Simulation summary

* Bi1 Si1 Te3 (No. 162), T = 300 K: r2SCAN+rVV10 κph ∥ a 3.0 W m⁻¹ K⁻¹, lattice thermal conductivity κl in the b direction 3.0 W m⁻¹ K⁻¹, κph ∥ c 0.94 W m⁻¹ K⁻¹ [expt.: Bi1 Si1 Te3 (R-3): thermal conductivity 0.84 W/(m K) (single crystal, 320 K, less the electrons' part), thermal conductivity 0.85 W/(m K) (polycrystal, 310 K, less the electrons' part)]
* PtSnSe (Pca21), at 300 K: r2SCAN lattice component of thermal conductivity (κl) 9.8 W m⁻¹ K⁻¹, kL (no isotope scattering) 10 W m⁻¹ K⁻¹, lattice contribution to the thermal conductivity with 100 nm grains 4.8 W m⁻¹ K⁻¹, thermal diffusivity of the lattice 5.2 mm²/s, volumetric heat capacity at constant volume 1.88 MJ/(m³ K), heat-capacity-weighted anharmonic linewidth-to-frequency ratio in percent 0.44
* Br3 Rh1 Te6 (No. 167), T = 300 K: r2SCAN+rVV10 κph ∥ a 0.51 W m⁻¹ K⁻¹, lattice thermal conductivity κl in the b direction 0.51 W m⁻¹ K⁻¹, κph ∥ c 2.1 W m⁻¹ K⁻¹
* DyAsO4 (I41/amd), at 300 K: r2SCAN κph ∥ a 10 W m⁻¹ K⁻¹, lattice thermal conductivity κl in the b direction 10 W m⁻¹ K⁻¹, κph ∥ c 13 W m⁻¹ K⁻¹